{"formula": "YMoSe3", "sg": "P3m1", "case": "+3.6% biaxial strain in the (0001) plane", "xc": "HSE06", "largest spin moment on one atom [μB]": 1.958}
{"formula": "tetragonal La2CoAlO6", "sg": "P4/mmm, tetragonal", "xc": "PBE", "largest spin moment on one atom [μB]": 0.204}
{"formula": "monoclinic MnPS3", "sg": "C2/m, monoclinic", "xc": "AM05", "largest spin moment on one atom [μB]": 4.205, "experimental value": "ordered moment = 4.43 μB (monoclinic layered, antiferromagnetic, for Mn, neutron powder diffraction)"}
{"formula": "orthorhombic Ni2ZnP2O8", "sg": "Fddd, orthorhombic", "xc": "r2SCAN", "largest spin moment on one atom [μB]": 1.690}
{"formula": "monoclinic K2FeS2O6", "sg": "C2/m, monoclinic", "xc": "PBE+U", "largest spin moment on one atom [μB]": 3.760}
{"formula": "Mo2CrC2", "sg": "P4/mbm", "xc": "PBE", "largest spin moment on one atom [μB]": 0.000}
{"formula": "tetragonal LiLaCrO4", "sg": "P4/nmm, tetragonal", "xc": "PBE+U", "largest spin moment on one atom [μB]": 2.020}
{"formula": "rhodochrosite (MnCO3)", "xc": "PBE", "remark": "not the ground state", "largest spin moment on one atom [μB]": 4.237, "experimental value": "ordered moment = 5 μB (calcite, for Mn)"}
{"formula": "TiBr3", "case": "sheet, -1.5% biaxial strain in its plane", "xc": "LDA", "largest spin moment on one atom [μB]": 0.825, "energy relative to the unstrained cell [meV/atom]": 3.148, "mean in-plane stress, positive in tension [N/m]": -0.797}
{"formula": "tetragonal Eu5Au2Sb", "sg": "I4/mcm, tetragonal", "xc": "PBE+U", "largest spin moment on one atom [μB]": 6.810}
{"formula": "triclinic CuH4CoO4", "sg": "P-1, triclinic", "xc": "rVV10", "largest spin moment on one atom [μB]": 2.550}
{"formula": "LaCrO3", "sg": "Pnma", "case": "spins alternating (001) planes", "xc": "PBEsol+U", "largest spin moment on one atom [μB]": 2.929, "experimental value": "LaCrO3 (Pnma): ordered moment = 2.45 μB (for Cr, 4.2 K)"}
{"formula": "monoclinic MgMnGeO5", "sg": "C2/c, monoclinic", "xc": "r2SCAN", "largest spin moment on one atom [μB]": 2.900}
{"formula": "Ba2CoWO6", "sg": "Fm-3m", "xc": "r2SCAN", "largest spin moment on one atom [μB]": 2.700, "experimental value": "ordered moment = 2 μB (for Co, at 2 K, by neutron diffraction, on a powder)"}
{"formula": "tetragonal HfNi12Ga3", "sg": "P4/mmm, tetragonal", "case": "-1% (001) biaxial strain", "xc": "PBE", "largest spin moment on one atom [μB]": 0.022}
{"formula": "Cs2NiO2", "sg": "I4/mmm", "case": "on the lattice of Rb2NiO2", "xc": "PBE", "largest spin moment on one atom [μB]": 1.101}
{"formula": "orthorhombic Ta3V2Rh5B5", "sg": "Pmmn, orthorhombic", "xc": "PBE", "largest spin moment on one atom [μB]": 0.000}
{"formula": "tetragonal Ca2Mn6P5", "sg": "I4/mmm, tetragonal", "xc": "PBE", "largest spin moment on one atom [μB]": 1.910}
{"formula": "hexagonal Gd2RhSi3", "sg": "P63/mmc, hexagonal", "xc": "PBE+U", "largest spin moment on one atom [μB]": 6.910}
{"formula": "rhombohedral ZnNi3O4", "sg": "R-3m, rhombohedral", "case": "+2% (0001) biaxial strain", "xc": "PBEsol", "largest spin moment on one atom [μB]": 1.288, "energy relative to the unstrained cell [meV/atom]": 5.490, "mean in-plane stress, positive in tension [GPa]": 5.164}
{"formula": "orthorhombic MgLaCr5", "sg": "Pnma, orthorhombic", "xc": "PBE", "largest spin moment on one atom [μB]": 2.010}
{"formula": "Ba3MnRhO6", "sg": "C2/c", "xc": "PBE+U", "largest spin moment on one atom [μB]": 3.980}
{"formula": "CsCl-type HfCo", "xc": "PBE", "remark": "not the ground state; doubtful", "largest spin moment on one atom [μB]": 0.694}
{"formula": "tetragonal TaNi4As2", "sg": "P42/mnm, tetragonal", "xc": "PBE", "largest spin moment on one atom [μB]": 0.000}
{"formula": "trigonal Sr2Eu3Ge10", "sg": "P-3m1, trigonal", "xc": "PBE+U", "largest spin moment on one atom [μB]": 6.750}
{"formula": "orthorhombic MnS", "sg": "Cmc21, orthorhombic", "xc": "PBE", "largest spin moment on one atom [μB]": 4.039, "experimental value": "MnS (α, Fm-3m): ordered moment = 5 μB (for Mn, 4.2 K)"}
{"formula": "orthorhombic Rb2VOF5", "sg": "Cmcm, orthorhombic", "xc": "r2SCAN", "largest spin moment on one atom [μB]": 0.000}
{"formula": "CrSBr", "case": "two-dimensional structure, uniaxially strained in-plane by +2.4%, normal to a shortest lattice vector", "xc": "PBEsol+U", "largest spin moment on one atom [μB]": 3.052}
{"formula": "rhombohedral InSbNi2O6", "sg": "R3, rhombohedral", "xc": "PW91+U", "largest spin moment on one atom [μB]": 1.717, "experimental value": "ordered moment = 1.89 μB (for Ni, at 1.7 K, by neutron diffraction, on a powder)"}
{"formula": "monoclinic CaMn2Ni", "sg": "C2/m, monoclinic", "xc": "PBE", "largest spin moment on one atom [μB]": 3.230}
{"formula": "rhombohedral Mn3Cr3O8", "sg": "R-3m, rhombohedral", "xc": "HSE06", "remark": "not the ground state", "largest spin moment on one atom [μB]": 4.043}
{"formula": "orthorhombic Hf2RuVO8", "sg": "Cmm2, orthorhombic", "xc": "SCAN", "remark": "doubtful", "largest spin moment on one atom [μB]": 1.064}